Calculated properties

## Al$_2$GaAs$_2$Sb in P3m1
r²SCAN results
Hill-averaged shear modulus G$_H$: 39.58 GPa
isotropic Young's modulus in the Voigt–Reuss–Hill (VRH) scheme: 98.71 GPa
elastic constant C$_{11}$: 123.0 GPa
elastic constant C$_{12}$: 37.38 GPa
elastic constant C$_{13}$: 32.02 GPa

## HgO in F-43m
MACE-MPA-0+D3(BJ) (machine-learned potential) results
formation energy per atom: -0.34 eV per atom
experiment: HgO (yellow, orthorhombic, Pnma): formation enthalpy = -90.83 kJ/mol (298 K)

## wurtzite MgSe
PET-OMAD-S+D3(BJ) (machine-learned potential) results
formation energy per atom: -1.18 eV per atom
experiment: MgSe (Fm-3m): formation enthalpy = -293 kJ/mol (powder, tabulated experimental enthalpy)

## B2 ScMg
r²SCAN results
mean atomic volume: 23.3 Å³/atom

## ordered GaTe$_{0.25}$Se$_{0.75}$ in P3m1, -3% biaxial strain in the (0001) plane, other dimensions held
PBE0@PBE results
calculated VBM–CBM gap: 1.73 eV

## Ba$_2$Si in Fm$\bar{3}$m, -1.5% biaxial strain in the (001) plane
GGA-PBE results
mean atomic volume: 41.7 Å³/atom

## ZrTiCr2N4 in P2/m
GGA-PBEsol results
magnetic moment per atom: 0.51 Bohr magnetons per atom

## FeCo7 in P4/mmm
GGA-PBEsol results
a-axis lattice constant: 3.471 Å
unit-cell parameter c: 6.973 Å
mass density: 9.258 g/cc
average nearest-neighbor distance: 2.445 Å
minimum distance from Fe to its nearest neighbors: 2.454 Å
maximum first-shell bond length around iron: 2.478 Å